First-principles data

## ordered Na<sub>0.125</sub>Li<sub>0.875</sub>O in Imm2
HSE results
crystal density: 2.012 g/cm^3
average nearest-neighbour interatomic distance: 1.707 angstrom
cell length a: 6.666 angstrom
cell length b: 7.032 angstrom
lattice parameter c: 7.026 angstrom
mean Li–neighbor distance (4 nearest neighbors): 1.934 angstrom

## V<sub>2</sub>TiHfN<sub>4</sub> in R3m, (11-20) surface plane, 4.5 Å thin film
MACE-MPA-0 (machine-learned potential) results
surface energy: 2.2 J/m^2

## SnSiGe2 in Pmc21
r²SCAN results
mean atomic volume: 25 Å^3/atom

## Sn<sub>6</sub>SiO<sub>8</sub> in I-4m2, Se substitutional on Sn, substitution level 1/12
HSE results
calculated maximum gap around the Fermi energy: 1.803 eV
calculated E<sub>gap</sub> (HOMO-LUMO): 1.803 eV

## Ga2GeTe in I-42d, (110) surface, 16.8 Å film
GGA-PBEsol results
electron affinity (EA): 4.1 eV

## Pd<sub>5</sub>Ag<sub>3</sub>Pt<sub>2</sub>Nb<sub>2</sub> in Cm
GGA-PBEsol results
longitudinal acoustic velocity (polycrystalline average): 4.851 km/s
S-wave velocity of the polycrystalline material: 2.485 km/s
elastic-constant Debye temperature T<sub>D</sub>: 332.8 K

## Au<sub>3</sub>Pt<sub>2</sub> in R-3m, (10-11) surface plane, 4.9 Å thin film
r²SCAN results
electron work function: 5.8 eV

## orthorhombic CsO<sub>4</sub>I in Pnma, (001) surface plane, 14.4 Å thin film
HSE results
ionization potential: 8.6 eV

## D019 Ir<sub>3</sub>Mo, (10-10) surface plane, 14.2 Å thin film
r²SCAN results
electronic DOS in a window of about ±0.2 eV centered on the Fermi energy: 0.716 states/eV per atom

## Al<sub>5</sub>Ga<sub>2</sub>P<sub>5</sub>As<sub>2</sub> in Cm, neutral antisite As on the Al sublattice (site 2 of 5), 28-atom supercell
MN12-SX results
calculated maximum gap around the Fermi energy: 0.682 eV
calculated E<sub>gap</sub> (HOMO-LUMO): 0.568 eV

## ZrNb3C4 in R-3m
r²SCAN results
cell length a: 3.205 angstrom
lattice parameter c: 31.44 angstrom

## CuCr<sub>2</sub>O<sub>4</sub> (cupric chromite) in I4<sub>1</sub>/amd
AM05 results
electronic DOS in a window of about ±0.4 eV centered on the Fermi energy: 0.567 states/eV per atom
spin polarization near E<sub>F</sub>: 98.10 %
maximum local spin moment: 2.531 μB
experimental value: ordered moment 2.61 μB (for Cr, the total of its ferrimagnetic and antiferromagnetic components, at 2 K, by neutron diffraction, on a powder)